When NaCaBiSeS$_2$ in Imm2, No. 44 is calculated with HSE06, the theoretical band gap E$_g$ is 1.50 eV. When CsAuBrCl$_2$ in I4/mcm, No. 140 is calculated with HSE06, the theoretical band gap E$_g$ is 0.00 eV. We ran GW (G₀W₀@r2SCAN) on Ga$_2$TeSe$_2$ in Cc, No. 9 and found that its theoretical band gap E$_g$ is 2.33 eV. We ran r²SCAN on LiCrSe$_2$ in R$\bar{3}$m, No. 166 and found that its theoretical band gap E$_g$ is 1.19 eV. When BaCaMg$_4$Bi$_4$ in P2/m, No. 10 is calculated with HSE06, the theoretical band gap E$_g$ is 0.95 eV. We ran HSE06 on Li$_3$Cu$_2$In$_5$O$_{10}$ in P2/m, No. 10 and found that its theoretical band gap E$_g$ is 1.79 eV. When LiRhS$_2$ in R$\bar{3}$m, No. 166 is calculated with HSE06, the theoretical band gap E$_g$ is 2.01 eV. When SmThN$_2$ in R$\bar{3}$m, No. 166 is calculated with r²SCAN (remark: 4f levels left out), the theoretical band gap E$_g$ is 0.00 eV. When Ca2CuPBr2 in P63/mmc is calculated with HSE06, the theoretical band gap E$_g$ is 1.81 eV. When RhSbTe in Pmn2$_1$, No. 31 is calculated with HSE06, the theoretical band gap E$_g$ is 0.00 eV. When NbS$_2$Br$_2$ in C2/m, No. 12 is calculated with DD-r2SCANH with spin-orbit coupling, the theoretical band gap E$_g$ is 2.87 eV. We ran G0W0 with spin-orbit coupling on K$_2$TaNbO$_6$ in Cm, No. 8 and found that its theoretical band gap E$_g$ is 3.70 eV. As measured, KTa0.5Nb0.5O3 (alloy) has a band gap of 3.6 eV. We ran HSE06 on SrY$_2$Se$_4$ in P2/m, No. 10 and found that its theoretical band gap E$_g$ is 2.05 eV. We ran r2SCAN+rVV10 on Na$_2$HgS$_2$ in Pnnm, No. 58 and found that its theoretical band gap E$_g$ is 2.18 eV. We ran r²SCAN on Nb$_2$Sn in Cmcm, No. 63 and found that its theoretical band gap E$_g$ is 0.00 eV. We ran HSE06 on K$_{34}$Cd$_5$SiO$_{24}$ in P31m, No. 157 and found that its theoretical band gap E$_g$ is 2.86 eV. We ran HSE06 on Tl$_2$O in P4$_2$/mnm, No. 136 and found that its theoretical band gap E$_g$ is 0.74 eV. When MgHgO2 in R-3m is calculated with HSE06, the theoretical band gap E$_g$ is 3.30 eV. When Li$_3$CoF$_6$ in Pna2$_1$, No. 33 is calculated with r2SCAN+U, the theoretical band gap E$_g$ is 2.72 eV. When Ca$_2$InS$_2$Br$_3$ in C2/m, No. 12 is calculated with an optimally tuned hybrid with spin-orbit coupling, the theoretical band gap E$_g$ is 3.85 eV. We ran HSE06+D3 on HfSe$_2$ in P$\bar{3}$m1, No. 164 and found that its theoretical band gap E$_g$ is 0.82 eV. In experiments on it, the band gap is 1.24 eV (300 K, transmittance and thermoreflectance). When LuOI in P4/nmm, No. 129 is calculated with HSE06 with spin-orbit coupling, the theoretical band gap E$_g$ is 4.00 eV. We ran r²SCAN on Ca$_2$YCd$_2$ in P4/mbm, No. 127 and found that its theoretical band gap E$_g$ is 0.00 eV. When Aurivillius-phase BaBi$_2$Ta$_2$O$_9$ in I4/mmm, No. 139 is calculated with r²SCAN, the theoretical band gap E$_g$ is 2.62 eV.